| crystal | symmetry | case | observed | functional | remark | result |
|---|---|---|---|---|---|---|
| ordered RuCl₁.₅Br₁.₅ | Amm2 | - | - | rev-vdW-DF2 | - | electronic DOS in a window of about ±0.2 eV centered on the Fermi energy 0.721 states/eV per atom |
| CsH2AsO4 | P21/m | +0.5% uniaxial strain along [100] | unstrained CsH2AsO4 (I-42d): density = 3.53 g/cm³ (single crystal) | PBE | - | a-axis length 5.217 Å; unit-cell parameter b 6.638 Å; unit-cell parameter c 8.164 Å; mass per unit volume 3.372 g/cc; nearest-neighbor distance averaged over all atoms 1.516 Å; shortest Cs–neighbor distance in the first coordination shell 3.192 Å |
| wurtzite cadmium(II) sulfide | - | - | volume = 25.12 Å³/atom (diffraction) | LDA | - | atomic volume 23.7 Å3/atom |
| hafnium(IV) silicate (HfSiO₄) | F-43m | - | - | GW (G₀W₀@LDA) | - | calculated minimum direct energy gap 7.310 eV |
| Ti₃Al₅ | Pmmm | - | - | PET-MAD-S 1.6 (machine-learned potential) | - | atomic volume 15.8 Å3/atom |
| BaCaZr₂O₆ | Fm-3m | - | - | rSCAN | doubtful: it includes the strain energy of another functional's geometry | formation energy -3.55 eV per atom |
| TiSiC₂ | P6₃mc | - | - | PBE | - | bulk modulus K 180 GPa |
| NiCu₄Al₂ | R3m | under biaxial strain of +2.25% in the (0001) plane | - | PBE | - | atomic volume 13.1 Å3/atom |
| W₃Ni₂Al₄ | C222 | - | - | PBEsol | - | electronic DOS in a window of about ±0.2 eV centered on the Fermi energy 0.740 states/eV per atom |
| h-magnesium monoxide | - | initial symmetry P63/mmc | MgO (periclase, Fm-3m): density = 3.57 g/cm³ | LDA | - | a-axis length 3.456 Å; unit-cell parameter c 4.139 Å; mass per unit volume 3.127 g/cc; nearest-neighbor distance averaged over all atoms 1.995 Å; closest interatomic contact involving magnesium 1.995 Å |
| V₄Ni₃AgO₁₂ | C2/m | - | - | r2SCAN | - | net magnetization 0.05 μB/atom |
| Ga₂AlBP₄ | Cm | - | - | PBEsol | - | electron effective mass 0.41 m_0 |
| In₂Cu₃Sn₂ | C2/m | - | - | PET-OMat-S (machine-learned potential) | doubtful | formation energy 0.11 eV per atom |
| HfWO₅ | I4mm | - | - | WC | - | calculated minimum direct energy gap 1.393 eV |
| Cs2Sn2Cl3Br3 | P-4m2 | - | - | PBE | - | a-axis length 5.758 Å; unit-cell parameter c 11.51 Å; mass per unit volume 3.695 g/cc; nearest-neighbor distance averaged over all atoms 3.091 Å |
| antifluorite dilithium oxide | - | under biaxial strain of -0.8% in the (111) plane | - | PBEsol | - | strain energy 0.851 meV atom⁻¹; ⟨σ∥⟩ (tension positive) -1.545 GPa |
| TaNbVN3 | P3m1 | +3% uniaxial strain along [0001] | - | r2SCAN | doubtful | electronic DOS in a window of about ±0.2 eV centered on the Fermi energy 0.061 states/eV per atom |
| thallium bismuth disulfide (TlBiS₂) | R-3m | - | volume = 26.59 Å³/atom (295 K, diffraction) | MACE-MPA-0 (machine-learned potential) | - | atomic volume 28.1 Å3/atom |
| Zn2GeSnO6 | R3 | - | - | rigid-ion Morse (force field) | - | Hill shear modulus 71.84 GPa; VRH-averaged elastic modulus E 188.2 GPa; C11 332.6 GPa; C12 131.2 GPa; C13 80.51 GPa; C33 259.1 GPa |
| Ga₃PAs₂ | Cm | +2% axial strain in the [010] direction | - | GFN1-xTB (tight binding) | without LO-TO splitting | highest optical phonon frequency at Γ 304 cm⁻¹ |
| La5YO9 | P3m1 | - | - | SevenNet-0 (machine-learned potential) | - | formation energy -3.47 eV per atom |
| MgMnCo₂Ag₂ | P2₁/m | - | - | PBEsol | - | shortest Mg–neighbor distance in the first coordination shell 2.563 Å; maximum first-shell bond length around magnesium 2.762 Å |
| In₆SbAs₂P₃ | P31m | - | - | PBEsol0 | - | calculated band gap Eg 0.99 eV |
| ordered Hf₀.₅Zr₀.₅O₂ | I-4m2 | - | - | GW (G₀W₀@PBE) | - | calculated minimum direct energy gap 6.056 eV |